DFT results

Task: estimate the PET-OMAD-S (machine-learned potential) result for CaMgTe₂ [P3m1, no. 156].
Answer: arithmetic mean of the Voigt and Reuss shear moduli 4.81 GPa, VRH Young's modulus 13.60 GPa, elastic tensor component C11 32.40 GPa, elastic tensor component C12 21.62 GPa, elastic tensor component C13 23.05 GPa and elastic tensor component C33 42.57 GPa

Q: What does MACE-MPA-0 (machine-learned potential) give for In₄Ga₂P₃SbAs₂ [Cm, no. 8]?
A: The arithmetic mean of the Voigt and Reuss shear moduli is 25.49 GPa, the VRH Young's modulus is 66.63 GPa, the highest Γ-point phonon frequency of the simulation cell is 319.0 1/cm, the enthalpy of mixing ΔH_mix from the Cm end members In₄Ga₂P₃Sb₃ and In₄Ga₂P₃As₃ is 10.62 meV per atom, the polycrystalline Poisson's ratio ν (Hill average) is 0.307 and the Vickers hardness predicted by an empirical model is 3.849 GPa.

Task: estimate the r²SCAN result for Cd₂STe [Pmn2₁, no. 31].
Answer: arithmetic mean of the Voigt and Reuss shear moduli 15.62 GPa, VRH Young's modulus 42.33 GPa, polycrystalline Poisson's ratio ν (Hill average) 0.355, aggregate compressional wave velocity VP 3.613 km/s, transverse elastic wave velocity in the polycrystal 1.711 km/s and Debye temperature ΘD from the average sound velocity 184.6 K

Q: What does SevenNet-l3i5+D3(BJ) (machine-learned potential) give for SnSi5C6 [P3m1]?
A: The arithmetic mean of the Voigt and Reuss shear moduli is 113.6 GPa, the VRH Young's modulus is 289.6 GPa, the elastic tensor component C11 is 383.9 GPa, the elastic tensor component C12 is 166.8 GPa, the elastic tensor component C13 is 99.69 GPa and the elastic tensor component C33 is 433.1 GPa.

Task: estimate the MACE-MPA-0 (machine-learned potential) result for CoPtNi₂Si₄ [P2₁/m, no. 11].
Answer: arithmetic mean of the Voigt and Reuss shear moduli 78.33 GPa, VRH Young's modulus 204.2 GPa and polycrystalline Poisson's ratio ν (Hill average) 0.303

Q: What does EAM (force field) give for Fe₂CoAl [P4/mmm, no. 123] (remark: doubtful: it relaxed to a cell whose proportions differ from the given one's by over 8%)?
A: The arithmetic mean of the Voigt and Reuss shear moduli is 55.17 GPa, the VRH Young's modulus is 145.0 GPa, the elastic tensor component C11 is 194.7 GPa, the elastic tensor component C12 is 124.3 GPa, the elastic tensor component C13 is 113.4 GPa and the elastic tensor component C33 is 127.5 GPa.

Q: What does MACE-MPA-0 (machine-learned potential) give for BaSrH₃NO₆ [P6̄, no. 174]?
A: The arithmetic mean of the Voigt and Reuss shear moduli is 20.38 GPa, the VRH Young's modulus is 53.60 GPa, the highest Γ-point phonon frequency of the simulation cell is 3645 1/cm, the polycrystalline Poisson's ratio ν (Hill average) is 0.315, the aggregate compressional wave velocity VP is 4.548 km/s and the transverse elastic wave velocity in the polycrystal is 2.364 km/s.

Q: What does GGA-PBEsol give for IrCoGe₂ [P2₁, no. 4] (remark: doubtful)?
A: The arithmetic mean of the Voigt and Reuss shear moduli is 58.31 GPa, the VRH Young's modulus is 153.4 GPa, the polycrystalline Poisson's ratio ν (Hill average) is 0.316, the aggregate compressional wave velocity VP is 4.199 km/s, the transverse elastic wave velocity in the polycrystal is 2.180 km/s and the Debye temperature ΘD from the average sound velocity is 305.7 K.

Task: estimate the PET-OMat-S (machine-learned potential) result for PbCdTe2 [R-3m].
Answer: arithmetic mean of the Voigt and Reuss shear moduli 14.93 GPa, VRH Young's modulus 39.90 GPa, elastic tensor component C11 58.90 GPa, elastic tensor component C12 30.92 GPa, elastic tensor component C13 31.54 GPa and elastic tensor component C33 60.11 GPa

Q: What does MACE-MPA-0 (machine-learned potential) give for θ-TaN [P6̄m2, no. 187]?
A: The arithmetic mean of the Voigt and Reuss shear moduli is 163.0 GPa, the VRH Young's modulus is 431.0 GPa, the elastic tensor component C11 is 680.0 GPa, the elastic tensor component C12 is 298.8 GPa, the elastic tensor component C13 is 234.9 GPa and the elastic tensor component C33 is 740.9 GPa.
In the lab, TaN (hcp) shows a Young's modulus of 575.6 GPa.

Task: estimate the PET-OMAD-S (machine-learned potential) result for Hf₄ZrNbC₂N₄ [Amm2, no. 38].
Answer: arithmetic mean of the Voigt and Reuss shear moduli 157.3 GPa, VRH Young's modulus 390.9 GPa, highest Γ-point phonon frequency of the simulation cell 621.2 1/cm and enthalpy of mixing ΔH_mix from the I4mm end members Hf₂ZrCN₂ and Hf₂NbCN₂ -1.075 meV per atom

Q: What does PET-MAD-S 1.6 (machine-learned potential) give for Nb₄TaC₂N₃ [Pm, no. 6]?
A: The arithmetic mean of the Voigt and Reuss shear moduli is 180.7 GPa, the VRH Young's modulus is 440.7 GPa, the highest Γ-point phonon frequency of the simulation cell is 616.8 1/cm and the enthalpy of mixing ΔH_mix from the Amm2 end members Nb₄TaN₅ and Nb₄TaC₅ is -70.18 meV per atom.

Q: What does MACE-MPA-0 (machine-learned potential) give for Al₃Ni [Pm3̄m, no. 221]?
A: The arithmetic mean of the Voigt and Reuss shear moduli is 33.66 GPa, the VRH Young's modulus is 92.14 GPa, the ΔH_mix from the Fm3̄m end members Ni and Al is -221.8 meV per atom, the polycrystalline Poisson's ratio ν (Hill average) is 0.369, the aggregate compressional wave velocity VP is 6.202 km/s and the transverse elastic wave velocity in the polycrystal is 2.829 km/s.
Experiment gives Al3Ni (Pnma) a Young's modulus of 143 GPa.

Q: What does PET-OMAD-S (machine-learned potential) give for Zn3CdTeSe3 [R3m]?
A: The arithmetic mean of the Voigt and Reuss shear moduli is 23.32 GPa, the VRH Young's modulus is 61.38 GPa, the highest Γ-point phonon frequency of the simulation cell is 201.8 1/cm, the enthalpy of mixing ΔH_mix from the P4̄3m end members Zn₃CdTe₄ and Zn₃CdSe₄ is 15.29 meV per atom, the polycrystalline Poisson's ratio ν (Hill average) is 0.316 and the aggregate compressional wave velocity VP is 3.950 km/s.

Task: estimate the GGA-PBEsol result for HgZnSe2 [P3m1] (remark: doubtful).
Answer: arithmetic mean of the Voigt and Reuss shear moduli 18.07 GPa, VRH Young's modulus 48.95 GPa, elastic tensor component C11 76.20 GPa, elastic tensor component C12 45.40 GPa, elastic tensor component C13 39.46 GPa and elastic tensor component C33 105.4 GPa

Q: What does r²SCAN give for Pb4Se3S [Pm-3m]?
A: The arithmetic mean of the Voigt and Reuss shear moduli is 29.42 GPa, the VRH Young's modulus is 74.40 GPa, the enthalpy of mixing ΔH_mix from the Fm3̄m end members PbSe and PbS is 9.269 meV per atom, the polycrystalline Poisson's ratio ν (Hill average) is 0.264, the aggregate compressional wave velocity VP is 3.409 km/s and the transverse elastic wave velocity in the polycrystal is 1.930 km/s.

Task: estimate the PET-OMat-S (machine-learned potential) result for YNbPd [I4mm].
Answer: arithmetic mean of the Voigt and Reuss shear moduli 37.18 GPa, VRH Young's modulus 98.67 GPa, elastic tensor component C11 147.1 GPa, elastic tensor component C12 46.56 GPa, elastic tensor component C13 85.20 GPa and elastic tensor component C33 131.8 GPa

Task: estimate the PET-OMAD-S (machine-learned potential) result for RuSeTe [Pmn21].
Answer: arithmetic mean of the Voigt and Reuss shear moduli 60.70 GPa, VRH Young's modulus 155.8 GPa, polycrystalline Poisson's ratio ν (Hill average) 0.283, aggregate compressional wave velocity VP 4.895 km/s, transverse elastic wave velocity in the polycrystal 2.691 km/s and Debye temperature ΘD from the average sound velocity 327.3 K

Q: What does r²SCAN+D4 give for ZnSe [P4/nmm, no. 129]?
A: The arithmetic mean of the Voigt and Reuss shear moduli is 17.37 GPa, the VRH Young's modulus is 42.21 GPa, the elastic tensor component C11 is 85.49 GPa, the elastic tensor component C12 is 14.31 GPa, the elastic tensor component C13 is 14.99 GPa and the elastic tensor component C33 is 18.85 GPa.
Measurements on ZnSe (F-43m) find a shear modulus of 29.1 GPa and a Young's modulus of 67 GPa (polycrystal, standard CVD).

Task: estimate the MACE-MPA-0 (machine-learned potential) result for Zr₆CN₅ [C2/m, no. 12].
Answer: arithmetic mean of the Voigt and Reuss shear moduli 145.4 GPa and VRH Young's modulus 365.2 GPa

Task: estimate the MACE-MPA-0 (machine-learned potential) result for YSc₃In₂P₅N [C2/m, no. 12].
Answer: arithmetic mean of the Voigt and Reuss shear moduli 41.29 GPa, VRH Young's modulus 106.2 GPa and highest Γ-point phonon frequency of the simulation cell 478.0 1/cm

Q: What does PET-OMAD-S+D3(BJ) (machine-learned potential) give for W₅S₆Se₄ [Cm, no. 8]?
A: The arithmetic mean of the Voigt and Reuss shear moduli is 49.62 GPa, the VRH Young's modulus is 121.8 GPa and the polycrystalline Poisson's ratio ν (Hill average) is 0.228.

Task: estimate the PET-OMAD-S (machine-learned potential) result for TiSnS4 [Imma].
Answer: arithmetic mean of the Voigt and Reuss shear moduli 26.80 GPa, VRH Young's modulus 66.17 GPa, polycrystalline Poisson's ratio ν (Hill average) 0.234, aggregate compressional wave velocity VP 4.464 km/s, transverse elastic wave velocity in the polycrystal 2.630 km/s and Debye temperature ΘD from the average sound velocity 314.2 K

Q: What does SevenNet-l3i5 (machine-learned potential) give for Ni₂GaBi [Pmc2₁, no. 26]?
A: The arithmetic mean of the Voigt and Reuss shear moduli is 23.17 GPa and the VRH Young's modulus is 63.81 GPa.

Q: What does EAM (force field) give for PdNi [P-6m2]?
A: The arithmetic mean of the Voigt and Reuss shear moduli is 45.72 GPa, the VRH Young's modulus is 124.7 GPa, the elastic tensor component C11 is 228.4 GPa, the elastic tensor component C12 is 136.7 GPa, the elastic tensor component C13 is 98.55 GPa and the elastic tensor component C33 is 245.5 GPa.

Q: What does PET-OMAD-S (machine-learned potential) give for WMoN₂ [P3̄m1, no. 164]?
A: The arithmetic mean of the Voigt and Reuss shear moduli is 207.6 GPa, the VRH Young's modulus is 522.2 GPa, the elastic tensor component C11 is 546.9 GPa, the elastic tensor component C12 is 250.6 GPa, the elastic tensor component C13 is 241.7 GPa and the elastic tensor component C33 is 682.8 GPa.

Q: What does PET-OMat-S (machine-learned potential) give for CuInSSe [Cc, no. 9]?
A: The arithmetic mean of the Voigt and Reuss shear moduli is 22.77 GPa and the VRH Young's modulus is 60.45 GPa.

Task: estimate the PET-OMat-S (machine-learned potential) result for Sc6InSnC2 [Fm-3m].
Answer: arithmetic mean of the Voigt and Reuss shear moduli 80.48 GPa, VRH Young's modulus 189.5 GPa, highest Γ-point phonon frequency of the simulation cell 519.8 1/cm, enthalpy of mixing ΔH_mix from the Pm3̄m end members Sc₃SnC and Sc₃InC -10.00 meV per atom, polycrystalline Poisson's ratio ν (Hill average) 0.178 and aggregate compressional wave velocity VP 6.636 km/s

Q: What does SevenNet-0 (machine-learned potential) give for In3Al3Sb2PAs3 [P31m]?
A: The arithmetic mean of the Voigt and Reuss shear moduli is 19.35 GPa, the VRH Young's modulus is 51.75 GPa, the highest Γ-point phonon frequency of the simulation cell is 356.1 1/cm, the enthalpy of mixing ΔH_mix from the P3m1 end members InAlPAs and InAlSbAs is 1.789 meV per atom, the polycrystalline Poisson's ratio ν (Hill average) is 0.337 and the Vickers hardness predicted by an empirical model is 2.922 GPa.

Q: What does GGA-PBE give for Zn₄TeSe₂O [P4̄2m, no. 111]?
A: The arithmetic mean of the Voigt and Reuss shear moduli is 25.77 GPa, the VRH Young's modulus is 67.94 GPa, the highest Γ-point phonon frequency of the simulation cell is 331.5 1/cm, the enthalpy of mixing ΔH_mix from the P4̄3m end members Zn₄TeSe₃ and Zn₄TeO₃ is 55.69 meV per atom, the polycrystalline Poisson's ratio ν (Hill average) is 0.318 and the aggregate compressional wave velocity VP is 4.233 km/s.

Q: What does PET-OMAD-S+D3(BJ) (machine-learned potential) give for InSb₃Te₆ [Pm, no. 6]?
A: The arithmetic mean of the Voigt and Reuss shear moduli is 18.86 GPa and the VRH Young's modulus is 50.19 GPa.

Task: estimate the SevenNet-0+D3(BJ) (machine-learned potential) result for KNaNb₂O₆ [R3, no. 146].
Answer: arithmetic mean of the Voigt and Reuss shear moduli 31.48 GPa, VRH Young's modulus 82.14 GPa, highest Γ-point phonon frequency of the simulation cell 775.0 1/cm and enthalpy of mixing ΔH_mix from the R3̄ end members NaNbO₃ and KNbO₃ 11.38 meV per atom
Experiment gives K0.5Na0.5NbO3 (alloy, Amm2) a Young's modulus of 102 GPa (298 K, poled ceramic, constant field). Experiment gives KNaNb2O6 (alloy, Amm2) a shear modulus of 45.47 GPa (98% dense, resonant ultrasound spectroscopy).